r²SCAN gives AuAsF6 (C2/c, #15) a volume of 15 A^3/atom.
r²SCAN gives Ni3Sn (Fm-3m) a ΔEf of -0.1 eV per atom. In experiments on Ni3Sn (P63/mmc), the formation enthalpy is -93.8 kJ/mol.
r²SCAN predicts that HfMoCu (P4/nmm) has a ΔEf of -0.2 eV per atom.
r2SCAN+rVV10 gives IO2F (P2_12_12_1, #19) a me*[001] of 1.0 mₑ, an electron effective mass me* along the b direction of 1.1 mₑ and an electron effective mass me* along the a direction of 2.3 mₑ.
r²SCAN predicts that Ba2HfNbN4 (P4mm, #99) has a colour parameter L* of 45, a CIELAB a* (+ red, − green) of -2, a CIELAB b* of -12 and a chroma C* of 12.
r2SCAN+SOC predicts that delafossite CuRhO2 has a valence-band spin splitting of 0.00 meV, a linear spin-splitting coefficient for holes of 0.00 eV Å, a conduction-band spin splitting Δc of 0.00 meV and a conduction-band spin-splitting coefficient α of 0.00 eV Å.
r²SCAN gives Sr3Al2WO9 (P-3m1, #164) a conduction-band effective mass of 1.50 mₑ.
r²SCAN gives Ti3Ni2Ir (Cmmm, #65) an electric field gradient Vzz at Ni of -0.57 ×10²¹ V/m², a (Vxx − Vyy)/Vzz at the Ni site of 0.69, a modulus of the nickel nuclear quadrupole coupling e²Qq/h of 2.23 MHz and a highest-frequency Ni NQR line of 1.20 MHz.